Simulation summary

(001)-oriented B-tantala surface, slab thickness = 8.1 Å by HSEsol => calculated lowest direct bandgap 4.497 eV; vs experiment: bulk Ta2O5 (Amm2): band gap = 4.0 eV (powder, diffuse reflectance)
(010)-oriented CaFHO surface (space group #31), slab thickness = 11.1 Å by DFT-HSE06 => calculated lowest direct bandgap 6.637 eV
Ti3Pt2NiSi3 (space group Imm2), (010) surface, 12.2 Å film by DFT-PBEsol => calculated lowest direct bandgap 0.287 eV
(100)-oriented CoLaN3 surface (space group #2), slab thickness = 8.1 Å by BLYP => calculated lowest direct bandgap 0.454 eV